CoNiGeSi(010) surface in Pmc2_1, No. 26, 17.5 Å film / GGA-PBEsol / electron work function: 4.38 eV
β-LiAl(110) surface in Fd-3m, No. 227, 11.2 Å film / GGA-PBEsol / electron work function: 4.08 eV
Nb2Mn, (0001)-oriented slab, about 11 Å thick ({111} on the underlying cubic axes), with Ta for the outermost Nb / GGA-PBEsol / electron work function: 3.64 eV
Ni3Sn4(001) surface in C2/m, No. 12, 14.9 Å film / GGA-PBE / electron work function: 4.05 eV
monoclinic CoGe(100) surface in C2/m, No. 12, 11.4 Å film / GGA-PBE / electron work function: 4.46 eV
TiVSi4 in P2/c, (001) surface, 8.7 Å film / MS2 / electron work function: 4.74 eV
NiPt(10-10) surface in R-3m, No. 166, 5.4 Å film / GGA-PBEsol / electron work function: 5.25 eV
Hf2Au(110) surface in I4/mmm, No. 139, 9.1 Å film / GGA-PBE / electron work function: 3.87 eV
Au2Ag(0001) surface in P-3m1, No. 164, 21.1 Å film / r²SCAN / electron work function: 4.99 eV
Ti5MoN6(100) surface in C2/m, No. 12, 8.9 Å film / GGA-PBEsol / electron work function: 3.49 eV
Nb5S8 in C2/m, No. 12, 2D form, 1 layer / LDA / electron work function: 6.05 eV
ScInN2 in P4/mmm, (110) surface, 6.8 Å film / GGA-PBEsol / electron work function: 4.03 eV
CaSiGe(11-20) surface in R3m, No. 160, 5.8 Å film / r2SCAN+D3(BJ) / electron work function: 3.64 eV
TiCrSb2, (10-10)-oriented slab, about 14 Å thick, with As for the outermost Sb / r²SCAN (remark: doubtful) / electron work function: 4.77 eV
graphite (C) in P63/mmc, sheet, 1 layer / r²SCAN / electron work function: 4.30 eV [measured: C (graphene monolayer, P63/mmc): work function 4.65 eV (monolayer, ultraviolet photoemission spectroscopy)]
In in Im-3m, (111) surface, 4.3 Å film / GGA-PBEsol / electron work function: 3.99 eV [measured: In (I4/mmm): work function 4.2 eV (clean surface in vacuum)]
white tin (Sn), (110) surface, 16.5 Å film / LDA / electron work function: 4.58 eV [measured: Sn (I41/amd): work function 4.3 eV (clean surface)]
PtTe in R-3m, No. 166, 2D form, 2 layers / rev-vdW-DF2 / electron work function: 4.80 eV
Bi, (0001)-oriented slab, about 8 Å thick, with In for the outermost Bi / PBE+D3(BJ)+SOC / electron work function: 3.84 eV
Sc3Al2N5(100) surface in C2/m, No. 12, 4.4 Å film / GGA-PBEsol / electron work function: 3.37 eV
MgAgAs-type TiPtGe(110) surface, 4.2 Å film / LDA / electron work function: 4.51 eV
NiCu3(110) surface in Pmmm, No. 47, 4.2 Å film / r²SCAN / electron work function: 4.94 eV
CuAl2-type Fe2B(101) surface, 4.8 Å film / r2SCAN+rVV10 / electron work function: 4.37 eV [measured: Fe2B (I4/mcm): work function 3.3 eV]
Sc2CO in R-3m, (10-10) surface, 4.6 Å film / GGA-PBEsol / electron work function: 3.81 eV
NbC, (110) film, about 13 Å thick / r²SCAN / electron work function: 3.81 eV
RuAl2(100) surface in I4/mmm, No. 139, 4.7 Å film / TPSS / electron work function: 4.27 eV
C54 TiSi2(001) surface, 12.8 Å film / GGA-PBE / electron work function: 3.65 eV [measured: TiSi2 (Fddd): work function 3.95 eV]
Ti2ZrCN2 in I4/mmm, (110) surface, 8.8 Å film / GGA-PBEsol / electron work function: 3.03 eV
PdNiGeSi(010) surface in Pmc2_1, No. 26, 11.9 Å film / GGA-PBE / electron work function: 4.18 eV
TiCd(100) surface in P4/nmm, No. 129, 5.7 Å film / r²SCAN / electron work function: 3.71 eV
Bi2Sb2As2Se2Te7, P(Se) (6-fold site) in a sheet, 1 in 4 / GGA-PBE (remark: doubtful) / electron work function: 5.15 eV
FeNi6(100) surface in C2/m, No. 12, 12.4 Å film / GGA-PBE / electron work function: 4.67 eV